{"formula": "La2Lu5Pd4", "sg": "No. 139", "xc": "r2SCAN meta-GGA", "E_form [eV per atom]": -0.7}
{"formula": "(NO2)B2F7", "sg": "C2", "xc": "HSE06 hybrid DFT", "calculated minimum direct energy gap [eV]": 6.22}
{"formula": "LiMg2SbP", "sg": "No. 63", "xc": "rev-vdW-DF2", "magnetization M [μB/atom]": 0.0}
{"formula": "La14Ti12O45", "sg": "No. 1", "xc": "r2SCANh", "remark": "without LO-TO splitting", "highest-frequency Γ mode without LO–TO splitting [cm-1]": 812}
{"formula": "tantalum digermanide (TaGe2)", "sg": "No. 180", "xc": "r2SCAN meta-GGA", "vF (rms) [10⁵ m/s]": 4.74, "Drude plasma frequency for E ∥ a [eV]": 3.82, "ħω_p,b [eV]": 3.82, "intraband plasma frequency for c-axis polarisation [eV]": 3.88}
{"formula": "Tl2InGaTe4", "sg": "No. 125", "xc": "HSE06 hybrid DFT", "calculated energy gap [eV]": 0.9, "expt.": "Tl2InGaTe4 (alloy, I4/mcm): band gap 0.85 eV (thermal gap from resistivity and Hall carrier density)"}
{"formula": "CsHf3Bi4Sb", "sg": "P3m1", "xc": "r2SCAN meta-GGA", "magnetization M [μB/atom]": 0.0}
{"formula": "(10-14) NaZrSe2 surface", "sg": "No. 166", "xc": "r2SCAN meta-GGA", "vacuum work function [eV]": 3.5}
{"formula": "Pd2P2O7", "sg": "C2/c", "case": "(100) surface", "xc": "r2SCAN meta-GGA", "surface energy per unit area [J/m^2]": 0.7}
{"formula": "RbAuH3", "sg": "No. 139", "xc": "r2SCAN+rVV10", "pressure coefficient of the mean refractive index [10⁻³ per GPa]": 116.45, "stress-optical constant C_max [per TPa]": 235.3, "maximum acousto-optic figure of merit M2 for longitudinal waves [10⁻¹⁵ s³/kg]": 1806.88, "Brillouin figure (n⁷p²/ρv)_max [10⁻⁹ m² s/kg]": 9805.2}
{"formula": "CuPt-ordered GaAlAs2", "case": "temperature: 300", "xc": "r2SCAN meta-GGA", "max. principal κL (300 K, BTE, r2SCAN) [W/mK]": 45.19, "Tr(κL)/3 of the isotopically pure material at 300 K (BTE, r2SCAN functional) [W/mK]": 43.68, "relative weight of four-phonon processes in the scattering of heat-conducting phonons at 300 K (r2SCAN Boltzmann transport) [%]": 10.0, "mean free path above which phonons carry half of the heat at 300 K (Boltzmann transport, r²SCAN) [nm]": 183.4, "lattice thermal conductivity along the a axis at 300 K from the Boltzmann transport equation with r2SCAN [W/mK]": 45.19, "component of the lattice thermal conductivity tensor along b at 300 K (DFT-r2SCAN, BTE) [W/mK]": 45.19, "expt.": "Al0.5Ga0.5As (alloy, F-43m): thermal conductivity 11 W/(m K) (alloy)"}
{"formula": "ScNb4C4N", "sg": "I4/mmm", "case": "spin-orbit: if heavy", "xc": "linear response in r2SCAN", "dimensionless e-ph coupling constant": 0.90}
{"formula": "NbMoGa6", "sg": "No. 123", "xc": "GGA-PBEsol", "ρ [g/cm^3]": 8.34, "DOS at the Fermi level [per eV per atom]": 0.46}
{"formula": "Cd2InAsS2", "sg": "No. 44", "case": "carriers: electrons", "xc": "a model fitted to full electron-phonon transport (PBEsol, on bands fitted to HSE06's, with spin-orbit coupling)", "optimal orientation-averaged n-type S²σ from a model fitted to full e-ph matrix elements [μW/(cm K²)]": 7.0}
{"formula": "titanium triselenide (TiSe3)", "sg": "No. 11", "xc": "Boltzmann transport in two models of scattering (r2SCAN's bands fitted to HSE06's, with spin-orbit coupling)", "two-signed thermopower at 600 K [uV/K]": 80}
{"formula": "Ge(TeO3)2", "sg": "No. 147", "xc": "HSE06+D3", "calculated minimum direct energy gap [eV]": 4.04, "ρ [g/cm^3]": 5.25, "energy relative to competing phases [meV/atom]": 167}